Simulation summary

Within HSE, Hf2ZrRuN4 (space group P-6m2) is found to have a volume of 11 Å³ per atom.
Experiment gives unstrained BN (P63/mmc) a volume of 9.04 Å³/atom (diffraction). Within rev-vdW-DF2, h-boron nitride (space group P63/mmc) (-2.4% equibiaxial strain in (0001)) is found to have a volume of 9 Å³ per atom.
Sn6AsP5 (space group Cm) was studied in SCAN+rVV10, where its volume equals 26 Å³ per atom.
WRuCoCu (space group Pmmm) was studied in HSE, where its volume equals 13 Å³ per atom.
BaCuGe3 (space group I4mm) was studied in GGA-PBEsol, where its volume equals 20 Å³ per atom.
GeSnS3Te (space group P3m1) (-1.5% equibiaxial strain in (0001)) was studied in DFT-LDA, where its volume equals 21 Å³ per atom.
Y2ZnGa (space group Amm2) was studied in PET-MAD-S 1.6 (machine-learned potential), where its volume equals 24 Å³ per atom.
divanadium nitride (V2N) (space group Pnnm) was studied in HSE, where its volume equals 10 Å³ per atom.
TiNi4 (space group I4/m) was studied in MACE-MPA-0 (machine-learned potential), where its volume equals 12 Å³ per atom.
Within r²SCAN, BaAgO2 (space group P4/mmm) is found to have a volume of 17 Å³ per atom.
Within r²SCAN, GaAlN2 (space group Cm) (uniaxial strain ε = +1.5% along [100]) is found to have a volume of 11 Å³ per atom.
Within MACE-MPA-0 (machine-learned potential), V2CuS4 (space group Imm2) (at a pressure of 10 GPa) is found to have a volume of 15 Å³ per atom.
In experiments on unstrained Pd (Fm-3m), the volume is 14.71 Å³/atom (diffraction). palladium (Pd) (space group Fm-3m) (uniaxial strain ε = +3.6% along [110]) was studied in r²SCAN, where its volume equals 15 Å³ per atom.
Within HSE, In4Al2NSbAs4 (space group Pm) (uniaxial strain ε = +0.5% along [100]) is found to have a volume of 25 Å³ per atom.
As measured, BiNbO4 (P-1) has a volume of 13.55 Å³/atom (diffraction). bismuth niobate (BiNbO4) (space group P2/c) was studied in HSE12s+SOC, where its volume equals 13 Å³ per atom.
In the lab, unstrained Rh (Fm-3m) shows a volume of 13.75 Å³/atom (diffraction). Within DFT-LDA, Rh (space group P63/mmc) (+2% biaxial strain in the (0001) plane) is found to have a volume of 14 Å³ per atom.
MgSc2Al (space group Fm-3m) was studied in r²SCAN, where its volume equals 21 Å³ per atom.
Within PET-OMAD-S+D3(BJ) (machine-learned potential), HfSiC2 (space group P3m1) (uniaxial strain ε = +0.5% along [0001]) is found to have a volume of 13 Å³ per atom.
Mg3Ti4Al (space group P4/mmm) was studied in GGA-PBEsol, where its volume equals 18 Å³ per atom.
Within revTPSS, MgCdS2 (space group R3m) (uniaxial strain ε = +0.5% along [0001]) is found to have a volume of 24 Å³ per atom.
TiNbVW (space group F-43m) (+1.5% equibiaxial strain in (001)) was studied in r2SCAN+rVV10, where its volume equals 16 Å³ per atom.
When TaTe2 (C2/m) is measured, the volume is 26.32 Å³/atom (diffraction). Within rVV10, 1T-tantalum ditelluride (space group P-3m1) is found to have a volume of 28 Å³ per atom.
HfZrTa2Si2 (space group I4mm) was studied in GGA-PBEsol, where its volume equals 18 Å³ per atom.
Within GGA-PBEsol, Hf2SiO (space group P63/mmc) (+1% equibiaxial strain in (0001)) is found to have a volume of 14 Å³ per atom.